DFT results

formula  space group  case  method  remark  result  experimental value
chalcopyrite AgGaSe2  I-42d  (110) surface, 6.3 Å film  PBE0@PBE  -  calculated min. direct gap 2.941 eV  bulk AgGaSe2 (I-42d): band gap 1.83 eV
pyrite IrO2  -  point defect Fe_{Ir}, 1 in 8  RPBE  doubtful: it includes the strain energy of another functional's geometry  substitutional energy -1.1 eV  -